First-principles data

formula  symmetry  case  theory  remark  volume [Å³ per atom]  measured
Ba1 F1 Ni1 P1  P4/nmm, #129  -  HSE06  -  19.0  -
Mg2 Pd1 Pt1 Si4 Sr2  C222, #21  under biaxial strain of +2.25% in the (100) plane  PET-OMat-S (machine-learned potential)  -  20.4  -
Ca3GeO  Imma  -  r2SCAN  -  20.9  Ca3GeO (Pm-3m): volume = 21.14 Å³/atom (diffraction)
Al1 Mg2 Na1 S4  I4̄2m, #121  under biaxial strain of +1.2% in the (100) plane  PBEsol  -  22.7  -
F6 Pt1 Sc1  P1̄, #2  -  PET-OMat-S (machine-learned potential)  -  15.0  -
ordered Mg₀.₈Zn₀.₂S  R3m, #160  -  AM05  -  22.0  -
Al1 Ir1 Ni1 Ti1  F4̄3m, #216  under 8 GPa  r2SCAN  -  13.0  -
Co1 Ni1 Sc2 Zn2 Zr2  I4mm, #107  under 2 GPa  r2SCAN+SOC  -  16.8  -
pyrochlore Lu₂V₂O₇  -  under 6 GPa  HSE06  -  10.7  -
YTlTe2  R-3m  -  PET-OMAD-S (machine-learned potential)  -  32.9  -
Ge2 Si2 Ta1 W1  Cmmm, #65  -  LAK  -  15.0  -
ordered GeS₀.₅Se₀.₂₅Te₀.₂₅  I4̄m2, #119  under 1.5 GPa  r2SCAN+rVV10  -  21.4  -
Cs2 Pt3 Se4  Fmmm, #69  -  PBEsol  -  28.7  -
C1 Si7  P4̄m2, #115  under 5 GPa  PBEsol  -  16.5  -
As4 B3 In2 Sb1  Cm, #8  -  HSE06  -  19.4  -
PtSn2S5Se  P3m1  -  BEEF-vdW  doubtful: it relaxed to a cell whose proportions differ from the given one's by over 8%  24.8  -